Calculated properties

cubic lanthanum aluminum oxide (Pm$\bar{3}$m), +3% uniaxial strain along [110] by WC => hole mass (harmonic mean over directions) 0.914 m_e
Si$_2$CO$_6$ (C2), -2.4% uniaxial strain along [010] by DFT-LDA => hole mass (harmonic mean over directions) 3.106 m_e, energy relative to the unstrained cell 2.190 meV/atom, uniaxial stress, positive in tension -2.556 GPa
MgZn$_2$O$_3$ (C2/m), +1.6% uniaxial strain along [100], other dimensions held by GGA-PBEsol => hole mass (harmonic mean over directions) 1.225 m_e, energy relative to the unstrained cell 2.061 meV/atom, uniaxial stress, positive in tension 4.622 GPa
Zn$_4$S$_3$Te (Cm), at 4 GPa by GGA-PBE (remark: doubtful) => hole mass (harmonic mean over directions) 0.343 m_e
PbTi$_2$SnO$_6$ (P4/mmm) by PBE+U => hole mass (harmonic mean over directions) 0.401 m_e
manganese monoxide (R$\bar{3}$m), +1% uniaxial strain along [11-20] by SCAN => hole mass (harmonic mean over directions) 0.833 m_e, largest spin moment on one atom 4.434 μB; vs experiment: unstrained MnO (R-3m): ordered moment = 4.61 μB (for Mn, 2 K, neutron powder diffraction)
Mo4SSeTe6 (#6), +1.5% uniaxial strain along [010] by rev-vdW-DF2 (remark: doubtful) => hole mass (harmonic mean over directions) 1.803 m_e
Hf$_2$ZrO$_6$ (P$\bar{3}$m1), at 15 GPa by GGA-PBE => hole mass (harmonic mean over directions) 0.711 m_e
Si$_5$GeN$_8$ (Pm), +2.4% uniaxial strain along [010], other dimensions held by GFN1-xTB (tight binding) => hole mass (harmonic mean over directions) 1.840 m_e, energy relative to the unstrained cell 7.165 meV/atom, uniaxial stress, positive in tension 8.155 GPa
RbAlSiO$_4$ (P6$_3$) by GGA-PBE (remark: doubtful) => hole mass (harmonic mean over directions) 1.931 m_e
WMoS4, sheet by GFN1-xTB (tight binding) => hole mass (harmonic mean over directions) 1.170 m_e
BaSrPbSnO$_6$ (P3m1) by r2SCAN meta-GGA => hole mass (harmonic mean over directions) 2.485 m_e
Al$_3$PAs$_2$ (Imm2), -1.5% uniaxial strain along [010], other dimensions held by r2SCAN meta-GGA => hole mass (harmonic mean over directions) 0.304 m_e
Cd$_6$TeS$_2$Se$_3$ (C2) by GGA-PBEsol => hole mass (harmonic mean over directions) 0.169 m_e
alpha-silicon nitride, -1.5% uniaxial strain along [0001] by PW91 => hole mass (harmonic mean over directions) 1.323 m_e
Cd$_2$SSe (P3m1) by optB88-vdW (remark: doubtful: the differences between the cells may be largely numerical noise or rounding) => hole mass (harmonic mean over directions) 0.228 m_e
GaBO$_2$S (Ima2) by PBE+D3(BJ) => hole mass (harmonic mean over directions) 3.256 m_e
CdZn$_3$O$_4$ (Cm) by GGA-PBE => hole mass (harmonic mean over directions) 0.232 m_e
pyrite-type magnesium ditelluride, -1.5% biaxial strain in the (111) plane by r2SCAN meta-GGA (remark: doubtful) => hole mass (harmonic mean over directions) 0.571 m_e
Sr$_2$HfSnO$_6$ (P4/mcc) by GGA-PBEsol (remark: doubtful) => hole mass (harmonic mean over directions) 2.268 m_e
InGa$_2$Al$_2$As$_5$ (I$\bar{4}$m2), +2% biaxial strain in the (001) plane by r2SCAN+D3(BJ) => hole mass (harmonic mean over directions) 0.153 m_e
TaVMo2O11 (R3m) by GGA-PBE (remark: doubtful) => hole mass (harmonic mean over directions) 2.593 m_e
WMoS2Se2 (P3m1), +0.5% biaxial strain in the (0001) plane by PBE+D3(BJ) => hole mass (harmonic mean over directions) 0.736 m_e
ZrSi$_3$C$_4$ (P3m1) by GGA-PBEsol => hole mass (harmonic mean over directions) 2.048 m_e